Calculated properties

1. mullite-type BiMn2O5: revPBE (remark: in its own antiferromagnetic order) net magnetic moment 0.00 μB/atom
2. Li2EuGeS4 [I-42m]: LAK net magnetic moment 0.88 μB/atom
3. Cd2Re2O7 [Fd-3m]: r²SCAN+D3 (remark: in its own antiferromagnetic order) net magnetic moment 0.00 μB/atom
4. pyrite-type MnTe2: HSEsol (remark: in its own antiferromagnetic order) net magnetic moment 0.00 μB/atom
5. cubic Laves phase CePt2: HSEsol (remark: in its own antiferromagnetic order) net magnetic moment 0.00 μB/atom
6. B20 FeSi: r²SCAN-L net magnetic moment 0.00 μB/atom; vs experiment: FeSi (phase not stated): saturation moment per atom 0.1 μB (5 K, disordered alloy, per Fe atom, magnetisation measurements)
7. Heusler Ni2VSn: r2SCAN (remark: in its own antiferromagnetic order) net magnetic moment 0.00 μB/atom
8. tetragonal Fe2B [I4/mcm, No. 140]: vdW-DF2 net magnetic moment 1.26 μB/atom; vs experiment: saturation moment per atom 1.27 μB (0 K, absolute saturation)
9. L12 CrPt3: BEEF-vdW (remark: in its own antiferromagnetic order) net magnetic moment 0.00 μB/atom; vs experiment: saturation moment per atom 0.63 μB (spontaneous magnetization)
10. Bi2MnTe4 [R-3m, No. 166]: optB88-vdW (remark: in its own antiferromagnetic order) net magnetic moment 0.00 μB/atom
11. MnP-type CrAs: rVV10 (remark: in its own antiferromagnetic order) net magnetic moment 0.00 μB/atom; vs experiment: CrAs (zincblende, F-43m): saturation moment per atom 1.5 μB (film, 300 K, epitaxial on GaAs(001), field in plane, SQUID magnetometry)
12. dolerophanite (Cu2O(SO4)): PBEsol (remark: in its own antiferromagnetic order) net magnetic moment 0.00 μB/atom; vs experiment: CuS0.5O2.5 (alloy, C2/m): saturation moment per atom 0.0575 μB (along b, 1.5 K, neutron diffraction)
13. Co3O4 [Fd-3m, No. 227]: LAK (remark: in its own antiferromagnetic order) net magnetic moment 0.00 μB/atom
14. kagome metal CsTi3Bi5: revTPSS net magnetic moment 0.00 μB/atom
15. perovskite RbCoF3: BEEF-vdW (remark: in its own antiferromagnetic order) net magnetic moment 0.00 μB/atom
16. calcite-type FeBO3: PBE0 (remark: in its own antiferromagnetic order) net magnetic moment 0.00 μB/atom
17. beta-pyrochlore RbOs2O6: vdW-DF-cx net magnetic moment 0.00 μB/atom
18. VAu2 [Cmcm, No. 63]: r²SCAN+D3 (remark: in its own antiferromagnetic order) net magnetic moment 0.00 μB/atom
19. TiBr2 [P-3m1, No. 164]: PBE+D3 (remark: in its own antiferromagnetic order) net magnetic moment 0.00 μB/atom
20. Cr [Im-3m]: r²SCAN+D4 (remark: in its own antiferromagnetic order) net magnetic moment 0.00 μB/atom
21. D022 VAl3: HSEsol net magnetic moment 0.00 μB/atom
22. Rh2VSn [I4/mmm, No. 139]: r²SCAN+D4 (remark: in its own antiferromagnetic order) net magnetic moment 0.00 μB/atom
23. infinite-layer LaNiO2: vdW-DF-cx (remark: in its own antiferromagnetic order) net magnetic moment 0.00 μB/atom
24. layered perovskite Sr2RuO4: vdW-DF3-opt2 (remark: in its own antiferromagnetic order) net magnetic moment 0.00 μB/atom
25. Ce3Al [P63/mmc]: optB86b-vdW net magnetic moment 0.42 μB/atom
26. fluorite TbO2 [Fm-3m, No. 225], 4f states included as valence states: r²SCAN+U (remark: in its own antiferromagnetic order) net magnetic moment 0.00 μB/atom
27. La3Si2 [P4/mbm, No. 127]: rev-vdW-DF2 net magnetic moment 0.00 μB/atom
28. MnI2 [P-3m1]: r²SCAN+D4 (remark: in its own antiferromagnetic order) net magnetic moment 0.00 μB/atom
29. EuSe2 [I4/mcm]: optB88-vdW net magnetic moment 2.32 μB/atom; vs experiment: saturation moment per atom 2.333 μB (tetragonal, single crystal, in a saturating field, 2 K, isothermal magnetisation)
30. β-pyrochlore KOs2O6: HSEsol net magnetic moment 0.03 μB/atom
31. LiEuPSe4 [Ama2]: r²SCAN0 (remark: in its own antiferromagnetic order) net magnetic moment 0.00 μB/atom
32. Eu3Sb4S9 [Pnma, No. 62]: RPBE (remark: it relaxed far from the starting structure) net magnetic moment 1.29 μB/atom